W₂MoTe₆, sheet by LDA → ionization potential 5.02 eV
NiO, sheet, -1% biaxial strain in its plane by PET-OMat-S (machine-learned potential) → lowest optical phonon at the zone centre (negative if imaginary) 251.4 cm⁻¹
RbGaOSe in Pmm2, no. 25 by GGA-PBEsol → density of states within about 0.2 eV of the Fermi level 0.216 states/eV per atom, mean Fermi velocity 4.018 10⁵ m/s
Au₂HgSn in P6̄m2, no. 187 by MACE-MPA-0 (machine-learned potential) → lowest optical phonon at the zone centre (negative if imaginary) 20.40 cm⁻¹
Ga₄Al₃As₆P in I4̄m2, no. 119 by r²SCAN → calculated band gap 1.52 eV
Al2Cu in P4/mmm by r²SCAN → volume 15.9 Å³ per atom [expt.: Al2Cu (I4/mcm): volume = 14.96 Å³/atom (diffraction)]
Al₂PSb in R3m, no. 160, -3% uniaxial strain along [0001] by WC → hole mass (harmonic mean over directions) 0.222 m_e
vanadium disulfide (VS₂) in Imma, no. 74 by r²SCAN → density of states within about 0.2 eV of the Fermi level 0.269 states/eV per atom, spin polarisation near the Fermi level 100 %, largest spin moment on one atom 1.095 μB
L12 MnPt3 in Pm-3m, at 6 GPa by GGA-PBE → lattice constant a 3.894 Å, density 18.01 g/cm³, mean distance to the nearest neighbour 2.753 Å, shortest distance from Mn to its first shell of neighbours 2.753 Å, longest distance from Mn to its first shell of neighbours 2.753 Å, change in volume -2.586 % [expt.: MnPt3 (cP4, Pm-3m) at ambient pressure: a = 3.9 Å]
HZO (HfZrO₄) in P4̄m2, no. 115, -3% biaxial strain in the (001) plane by GGA-PBEsol → lowest optical phonon at the zone centre (negative if imaginary) 132.1 cm⁻¹, mean electronic relative permittivity 5.360
ScInAlN₃ in Cm, no. 8 by SCAN → mean electron effective mass 0.32 electron masses
InGa2Al2P5 in R3m, on the lattice of InGa2Al2As5 by GGA-PBE → mean electron effective mass 0.06 electron masses